Computed values

compound, space group, case, functional, remark, result, lab value
Hf2Sn, "Fmmm, No. 69", -, PBEsol, doubtful: it relaxed to a cell whose proportions differ from the given one's by over 8%, DOS near EF (about ±0.4 eV) 0.633 states/eV per atom; highest Γ-point phonon frequency of the simulation cell 181.3 cm-1, -
IrRhPt10, "C2/m, No. 12", (001) in-plane biaxial strain of +1.5%, HSE06, -, DOS near EF (about ±0.4 eV) 1.123 states/eV per atom; strain energy Es 3.951 meV atom⁻¹; average in-plane stress (tensile positive) 2.660 GPa, -
La2Cu, Pnnm, -, BEEF-vdW, -, DOS near EF (about ±0.4 eV) 1.682 states/eV per atom, -
Ti2CoAl2, I4mm, -, PBEsol, -, DOS near EF (about ±0.4 eV) 0.817 states/eV per atom, -
CuGeSb, "P213, No. 198", -, WC, -, DOS near EF (about ±0.4 eV) 0.484 states/eV per atom, -
η-Mn3N2, I4/mmm, -, r2SCAN, -, DOS near EF (about ±0.4 eV) 0.307 states/eV per atom; largest local magnetic moment (spin contribution) 3.540 μB, "ordered moment 3.4 μB (for Mn, 11 K, neutron powder diffraction)"
La2GdPb9, "P-3m1, No. 164", -, r2SCAN, -, DOS near EF (about ±0.4 eV) 0.634 states/eV per atom; spin polarization ratio near the Fermi energy -3.01 %; highest Γ-point phonon frequency of the simulation cell 115.7 cm-1; largest local magnetic moment (spin contribution) 7.194 μB; ΔE_mix vs. Pm-3m GdPb3 and Pm-3m LaPb3 -1.295 meV atom⁻¹, -
In4P3Te, "Pm-3m, No. 221", -, SCAN, -, DOS near EF (about ±0.4 eV) 0.350 states/eV per atom, -
La10CuAu, I4/mmm, -, PBEsol, -, DOS near EF (about ±0.4 eV) 1.347 states/eV per atom, -
Ba5Ca, "P4/mmm, No. 123", -, WC, -, DOS near EF (about ±0.4 eV) 1.544 states/eV per atom, -
Ba5Ga, "P4/mmm, No. 123", -, LDA, -, DOS near EF (about ±0.4 eV) 1.430 states/eV per atom, -
Zr3Al3Si2C4, "P-3m1, No. 164", using the Ti3Al3Si2C4 cell parameters, LDA, -, DOS near EF (about ±0.4 eV) 0.295 states/eV per atom, -
MnFeAl2, "P4/mmm, No. 123", -, LDA, -, DOS near EF (about ±0.4 eV) 1.000 states/eV per atom; spin polarization ratio near the Fermi energy -38.78 %; largest local magnetic moment (spin contribution) 2.023 μB, -
Mg3Zn2, Immm, -, HSEsol, -, DOS near EF (about ±0.4 eV) 0.274 states/eV per atom, -
Hf2Ti3MoN6, "P-3m1, No. 164", -, LDA, -, DOS near EF (about ±0.4 eV) 0.495 states/eV per atom, -
WMo2O8, "P-3m1, No. 164", (0001) in-plane biaxial strain of +3%, vdW-DF-cx, doubtful: it relaxed to a cell whose proportions differ from the given one's by over 8%, DOS near EF (about ±0.4 eV) 0.354 states/eV per atom; strain energy Es 6.239 meV atom⁻¹; average in-plane stress (tensile positive) 1.535 GPa, -
GaB2N2As, "P3m1, No. 156", -, r²SCAN+rVV10, -, DOS near EF (about ±0.4 eV) 0.144 states/eV per atom, -
CaRuO4F, "C2/m, No. 12", -, AM05, -, DOS near EF (about ±0.4 eV) 0.513 states/eV per atom; spin polarization ratio near the Fermi energy 35.21 %; largest local magnetic moment (spin contribution) 0.493 μB, -
CuBiTiS4, "Imma, No. 74", -, PBEsol, -, "DOS near EF (about ±0.4 eV) 0.188 states/eV per atom; polycrystalline shear modulus in the Voigt-Reuss-Hill approximation 34.71 GPa; Young's modulus (Voigt–Reuss–Hill average) 90.77 GPa; Poisson's ratio from the Hill-averaged bulk and shear moduli 0.307; polycrystalline longitudinal elastic wave velocity vl 4.862 km s⁻¹; speed of sound (shear waves, polycrystal) 2.563 km s⁻¹", -
V4Se3S5, Cm, -, r²SCAN+D3(BJ)-ATM, -, DOS near EF (about ±0.4 eV) 0.480 states/eV per atom; spin polarization ratio near the Fermi energy 67.33 %; largest local magnetic moment (spin contribution) 1.204 μB; ΔE_mix vs. R-3m VSe2 and R-3m VS2 -4.415 meV atom⁻¹, -
Ti3Sn2S5Se5, "P3m1, No. 156", 6 GPa, r²SCAN+D3(BJ), -, DOS near EF (about ±0.4 eV) 0.227 states/eV per atom, -
Ti2ZnN, "C2/m, No. 12", -, HISS, -, DOS near EF (about ±0.4 eV) 0.357 states/eV per atom, -
AgAuNi10, "C2/m, No. 12", -, PBEsol+SOC, -, DOS near EF (about ±0.4 eV) 1.534 states/eV per atom; largest local magnetic moment (spin contribution) 0.557 μB; maximum magnitude of the site-projected orbital moment 0.048 μB, -
Sc3CoAl3Si2, "P-62m, No. 189", -, SCAN, -, DOS near EF (about ±0.4 eV) 0.320 states/eV per atom, -